DFT results

Task: estimate the GGA-PBEsol result for Cd3BeSeTe3 (space group P3m1).
Answer: density 5.665 g/cm³, mean distance to the nearest neighbour 2.609 Å, lattice constant a 4.344 Å, lattice constant c 14.49 Å and mean distance from the Be site to its 4 nearest neighbours 2.557 Å

Q: What does HSE06 give for Hf2ZrBaO7 (space group C2)?
A: The density is 7.957 g/cm³, the mean distance to the nearest neighbour is 2.092 Å, the lattice constant a is 7.276 Å, the lattice constant b is 7.435 Å, the lattice constant c is 5.382 Å and the β of the conventional cell is 90.33 °.

Q: What does GGA-PBEsol give for FeCo2Nb (space group P4/mmm) (remark: not the ground state)?
A: The density is 8.996 g/cm³, the mean distance to the nearest neighbour is 2.463 Å, the lattice constant a is 2.790 Å, the lattice constant c is 6.321 Å and the mean distance from the Co site to its 14 nearest neighbours is 2.697 Å.

Q: What does r2SCAN+D3(BJ) give for P2S3 (space group P21/c)?
A: The density is 2.336 g/cm³, the mean distance to the nearest neighbour is 2.117 Å, the lattice constant a is 4.375 Å, the lattice constant b is 9.580 Å, the lattice constant c is 11.54 Å and the β of the conventional cell is 111.7 °.

Task: estimate the r²SCAN result for IrCoSi (space group P6_3/mmc).
Answer: density 12.94 g/cm³, mean distance to the nearest neighbour 2.395 Å, lattice constant a 3.939 Å, lattice constant c 5.332 Å and mean distance from the Ir site to its 14 nearest neighbours 2.640 Å

Q: What does r²SCAN give for BiIn3Ag12 (space group Im-3m) (-3.6% uniaxial deformation along [001])?
A: The density is 10.13 g/cm³, the mean distance to the nearest neighbour is 2.921 Å, the shortest distance from In to its first shell of neighbours is 2.907 Å, the longest distance from In to its first shell of neighbours is 3.048 Å and the mean transverse strain is 1.875 %.

Task: estimate the HSE06 result for Zn3Al3Si2TaO14 (space group P321).
Answer: density 4.987 g/cm³, mean distance to the nearest neighbour 1.755 Å, lattice constant a 7.736 Å, lattice constant c 4.742 Å and mean distance from the Zn site to its 8 nearest neighbours 2.415 Å

Task: estimate the GGA-PBEsol result for ZnFe5Mn2 (space group I4/mmm) (remark: doubtful).
Answer: density 8.707 g/cm³, mean distance to the nearest neighbour 2.425 Å, lattice constant a 3.516 Å, lattice constant c 14.02 Å and mean distance from the Zn site to its 14 nearest neighbours 2.654 Å

Task: estimate the r2SCAN+rVV10 result for MoPt3Se5Te3 (space group P3m1).
Answer: density 8.728 g/cm³, mean distance to the nearest neighbour 2.593 Å, lattice constant a 3.741 Å, lattice constant c 22.90 Å and mean distance from the Mo site to its 6 nearest neighbours 2.762 Å

Q: What does GGA-PBEsol give for Ru2Sc4Li (space group R-3m)?
A: The density is 5.026 g/cm³, the mean distance to the nearest neighbour is 2.692 Å, the lattice constant a is 4.549 Å, the lattice constant c is 21.51 Å and the mean distance from the Ru site to its 11 nearest neighbours is 2.862 Å.

Q: What does r²SCAN give for Hf3P4 (space group C2/m)?
A: The density is 7.700 g/cm³, the mean distance to the nearest neighbour is 2.573 Å, the lattice constant a is 12.30 Å, the lattice constant b is 3.684 Å, the lattice constant c is 6.401 Å and the β of the conventional cell is 101.4 °.

Q: What does r²SCAN give for calcite-type aluminum orthoborate?
A: The density is 3.606 g/cm³, the mean distance to the nearest neighbour is 1.488 Å, the lattice constant a is 4.465 Å, the lattice constant c is 13.73 Å and the mean distance from the Al site to its 6 nearest neighbours is 1.923 Å.
Measurements on it find a = 4.464, c = 13.745 Å (diffraction).